Simulation summary

We ran DFT-r2SCAN on the Sr-Au compound Sr2Au (No. 225) and found that its volume is 37 Å³ per atom.
We ran CAM-B3LYP on tin zirconium chloride (SnZrCl6) (No. 148) and found that its volume is 30 Å³ per atom.
Experimentally, unstrained Ga2Se2Te (I41md) has a volume of 28.26 Å³/atom (diffraction). When Ga2Se2Te (No. 109) (+1% uniaxial strain along [001]) is calculated with B3PW91, the volume is 30 Å³ per atom.
We ran PET-OMat-S+D3(BJ) (machine-learned potential) on TeS2 (P-3m1) (+1.5% biaxial strain in the (0001) plane) and found that its volume is 24 Å³ per atom.
We ran DFT-HSE06 on the Cd-Au-Al compound CdAu2Al (No. 123) and found that its volume is 18 Å³ per atom.
In experiments on BeSO4 (I-4), the volume is 11.59 Å³/atom (diffraction). When BeSO4 (I-4) is calculated with DFT (LDA), the volume is 11 Å³ per atom.
Experimentally, unstrained BeO (P42/mnm) has a volume of 6.97 Å³/atom (diffraction). We ran DFT-HSE06 on beryllium oxide (BeO) (No. 136) (+1% uniaxial strain along [110]) and found that its volume is 7 Å³ per atom.
Experiment gives CdTe (F-43m) a volume of 34.01 Å³/atom (diffraction). When cadmium telluride (CdTe) (No. 8) is calculated with r2SCAN0, the volume is 35 Å³ per atom.